First-principles data

S in Pm-3m was studied in PBE+D3(BJ), where its bulk modulus B0 equals 93 GPa. Experiment gives S (orthorhombic, Fddd) a bulk modulus of 7.7 GPa. Within GGA-PBEsol, RbAgS in P4/nmm, tetragonal is found to have a bulk modulus B0 of 31 GPa. Hg5Se2Te3 in R3m, rhombohedral was studied in Stillinger-Weber (force field), where its bulk modulus B0 equals 46 GPa. Within GGA-PBEsol, YAl4N5 in I4/mmm, tetragonal is found to have a bulk modulus B0 of 211 GPa. Mo in Im-3m was studied in PBEsol+SOC, where its bulk modulus B0 equals 279 GPa. In the lab, it shows a bulk modulus of 272.5 GPa (300 K). Within GGA-PBEsol, Sc in Fm-3m is found to have a bulk modulus B0 of 54 GPa. Measurements on Sc (P63/mmc) find a bulk modulus of 56.7 GPa (298 K). Within Stillinger-Weber (force field), CdHgZnTe3 in Imm2, orthorhombic is found to have a bulk modulus B0 of 46 GPa. Within GGA-PBEsol, AlRu in Pm-3m, cubic (on the lattice of HfRu) is found to have a bulk modulus B0 of 66 GPa. Within AM05, rock-salt InN in Fm-3m (on the lattice of ZrN) is found to have a bulk modulus B0 of 238 GPa. When unstrained InN (rocksalt, Fm-3m) is measured, the bulk modulus is 170 GPa. MoNi3Ge2Si2 in Pm, monoclinic was studied in MACE-MPA-0 (machine-learned potential), where its bulk modulus B0 equals 142 GPa. Within r²SCAN, InGa2Al3P6 in P31m, trigonal is found to have a bulk modulus B0 of 86 GPa. zincblende SiGe in F-43m, cubic was studied in SevenNet-l3i5 (machine-learned potential), where its bulk modulus B0 equals 79 GPa. Within GGA-PBE, Al4P3Sb in Amm2, orthorhombic (on the lattice of Al4P3As) is found to have a bulk modulus B0 of 93 GPa. ScLaO3 in R32, rhombohedral was studied in SevenNet-l3i5 (machine-learned potential), where its bulk modulus B0 equals 129 GPa. Within PET-OMAD-S (machine-learned potential), Ag4HfS4 in I-42m, tetragonal is found to have a bulk modulus B0 of 55 GPa. Ni4GeSi3 in Pm, monoclinic was studied in GFN1-xTB (tight binding) (remark: doubtful: it relaxed to a cell whose proportions differ from the given one's by over 8%), where its bulk modulus B0 equals 90 GPa. Within GGA-PBEsol, cubic barium disilicide in P4132, cubic is found to have a bulk modulus B0 of 58 GPa. Measurements on BaSi2 (Pnma) find a bulk modulus of 27.9 GPa. Within GGA-PBEsol, YHg in R-3m, rhombohedral is found to have a bulk modulus B0 of 62 GPa. ZB gallium arsenide was studied in PBE+D3, where its bulk modulus B0 equals 67 GPa. Experiment gives it a bulk modulus of 75.3 GPa (293 K). Within r²SCAN, GaAlO3 in Pm-3m, cubic (on the lattice of InAlO3) is found to have a bulk modulus B0 of 166 GPa. Zn4HgS5 in I-4m2, tetragonal was studied in MACE-MPA-0 (machine-learned potential), where its bulk modulus B0 equals 66 GPa. Ga5P4As in R3m, rhombohedral was studied in SevenNet-l3i5 (machine-learned potential), where its bulk modulus B0 equals 69 GPa. ScAlO3 (scandium aluminate) in R3, rhombohedral (R3 order with 62% unlike pairs) was studied in MACE-MPA-0 (machine-learned potential), where its bulk modulus B0 equals 192 GPa. As measured, ScAlO3 (orthorhombic perovskite, Pnma) has a bulk modulus of 218 GPa (298 K). RbI3 in I4/mmm was studied in PET-MAD-S 1.6 (machine-learned potential), where its bulk modulus B0 equals 12 GPa. Fe7CoMnNi5 in P4mm, tetragonal was studied in PET-OMat-S (machine-learned potential), where its bulk modulus B0 equals 141 GPa. CsNaPb2Br6 in P4/mmm, tetragonal was studied in PET-OMat-S+D3(BJ) (machine-learned potential), where its bulk modulus B0 equals 19 GPa. Pd5CaSe in P4/mmm, tetragonal was studied in GGA-PBEsol, where its bulk modulus B0 equals 130 GPa. Within SevenNet-l3i5 (machine-learned potential), MoReC2S2 in P2/m, monoclinic is found to have a bulk modulus B0 of 191 GPa. SnNbS2Se2 in P3m1 was studied in PBE+D3(BJ), where its bulk modulus B0 equals 40 GPa. Ge5S2Se3 in C2/m, monoclinic was studied in MACE-MPA-0 (machine-learned potential), where its bulk modulus B0 equals 64 GPa. Within r²SCAN, SnSi7 in P-4m2, tetragonal is found to have a bulk modulus B0 of 88 GPa. AlGaN2 in P3m1, trigonal was studied in GGA-PBE, where its bulk modulus B0 equals 183 GPa.